Calculated properties

1. trigonal elemental selenium in P3_121: HSE06 calculated minimum vertical band gap 1.087 eV [measured: smallest direct gap 1.95 eV (at an unstated temperature)]
2. monoclinic Ca2Mg4AsBi3 in Cm, +2.4% uniaxial strain along [001], other dimensions held: SCAN calculated energy band gap 0.5 eV
3. zinc blende tin monocarbide in F-43m: SevenNet-l3i5 (machine-learned potential) volume 16 Å³ per atom
4. tetragonal SiGeO4 in I4_1md, +1% uniaxial strain along [001]: PBEsol volume 9 Å³ per atom
5. monoclinic CSn3 in Pm: LDA near-Fermi-level density of states (DOS, window half-width ≈ 0.4 eV) 0.387 states/eV per atom
6. tetragonal Ti2RuAl in P4/mmm: BLYP (remark: doubtful: it includes the strain energy of another functional's geometry) ΔE_f -0.5 eV/atom
7. trigonal Ga4Se3S in P3m1: rev-vdW-DF2 volume 24 Å³ per atom
8. cubic AlCu in Pm-3m: optB86b-vdW volume 13 Å³ per atom [measured: AlCu (C2/m): volume 14.03 Å³/atom (diffraction)]
9. Ga2Al2PAs3 in P-4m2, -1% biaxial strain in the (001) plane: r²SCAN (remark: without LO-TO splitting) highest phonon wavenumber at q = 0 (without LO–TO splitting) 434 1/cm
10. PtO in P42/mmc: MACE-MPA-0 (machine-learned potential) (remark: doubtful: it relaxed to a cell whose proportions differ from the given one's by over 8%) volume 13 Å³ per atom [measured: volume 12.34 Å³/atom (diffraction)]
11. corundum divanadium trioxide: r2SCAN+rVV10 largest atomic spin magnetic moment 1.489 μ_B [measured: ordered moment 1.2 μB (for V)]
12. perovskite-type LaRh3B, at 4 GPa: PBE K_0 182 GPa
13. tetragonal Hg4TeSe2S in P-42m, on the lattice of Cd4TeSe2S: PBEsol ⟨d_NN⟩ 2.607 Å, average Hg-site bond length (4 nearest neighbors) 2.654 Å
14. trigonal B8N5P3 in P3m1: PBE+D3(BJ) near-Fermi-level density of states (DOS, window half-width ≈ 0.4 eV) 0.131 states/eV per atom
15. trigonal CdZnO2 in P3m1: PBE+D3(BJ) (remark: doubtful: so small a gap may close between the k-points) calculated energy band gap 0.0 eV
16. tetragonal AgCuIn4 in I422, +1% uniaxial strain along [001]: r2SCAN+D3(BJ) volume 21 Å³ per atom
17. tetragonal SrCdF4 in P4/mmm: PET-MAD-S 1.6 (machine-learned potential) K_0 90 GPa
18. monoclinic hafnium zirconate in C2/m, -1% biaxial strain in the (010) plane: MACE-MPA-0 (machine-learned potential) volume 11 Å³ per atom
19. tetragonal NaScSe2 in I4_1/amd: PBE ΔE_f -1.5 eV/atom
20. tetragonal InPS4 in I-4, -2% biaxial strain in the (001) plane: PBE lowest Γ-point phonon frequency excluding acoustic modes (imaginary reported as negative) 77.77 1/cm, mean clamped-ion dielectric constant 5.460, directionally averaged long-wavelength refractive index 2.337, birefringence Δn (n_e − n_o) 0.109 [measured: unstrained InPS4 (I-4): refractive index 2.475 (at 546 nm, along c)]
21. CdHg5Te6 in C2: LDA ΔE_f -0.1 eV/atom
22. rhombohedral MgCdW2O6 in R3: PET-MAD-S 1.6 (machine-learned potential) volume 11 Å³ per atom
23. trigonal Cd3MnAs2I2 in P3m1, spins ferromagnetic: r²SCAN (remark: doubtful: it includes the strain energy of another functional's geometry) ΔE_f -0.4 eV/atom
24. MnP-type iron monoarsenide in Pnma, at 10 GPa: LDA largest atomic spin magnetic moment 0.729 μ_B [measured: FeAs (MnP type, Pnma) at ambient pressure: ordered moment 0.5 μB (for Fe, double-helical magnetic order)]
25. Hg5SSe3Te in Imm2: PET-OMat-S (machine-learned potential) ΔE_f -0.2 eV/atom
26. AlBN2 in P-6m2: optB86b-vdW ΔE_f -0.6 eV/atom
27. rock salt titanium(III) nitride: r²SCAN near-Fermi-level density of states (DOS, window half-width ≈ 0.2 eV) 0.413 states/eV per atom, average band velocity magnitude at E_F 7.210 10⁵ m/s, shear modulus (VRH average) 203.5 GPa, Hill Young's modulus E_H 498.0 GPa, elastic stiffness coefficient c11 624.7 GPa, elastic stiffness coefficient c12 138.0 GPa [measured: shear modulus 192 GPa (cubic), Young's modulus 340 GPa, C11 625 GPa (cubic), C12 171 GPa (cubic)]
28. rhombohedral SiGe in R3m, -0.5% biaxial strain in the (0001) plane: GFN1-xTB (tight binding) strain energy per atom 0.577 meV/atom, average in-plane stress (σ_xx + σ_yy)/2 (tensile > 0) -0.806 GPa
29. tetragonal FePtNi3 in I4mm, -1% biaxial strain in the (001) plane: EAM (force field) strain energy per atom 0.272 meV/atom, average in-plane stress (σ_xx + σ_yy)/2 (tensile > 0) -0.439 GPa
30. CuBiH4 in Cmmm, at 2 GPa: optB88-vdW N(E_F) 0.199 states/eV per atom
31. monoclinic InB7N6P2 in Cm: PBE+D3(BJ) crystal density 3.196 g/cc, ⟨d_NN⟩ 1.563 Å, a-axis length 28.98 Å, lattice constant b 2.700 Å, lattice parameter c 4.482 Å, β angle of the conventional unit cell 94.25 °
32. NiSi in Pmmn, at 8 GPa: PBE volume 11 Å³ per atom [measured: NiSi (Pnma) at ambient pressure: volume 12.15 Å³/atom (diffraction)]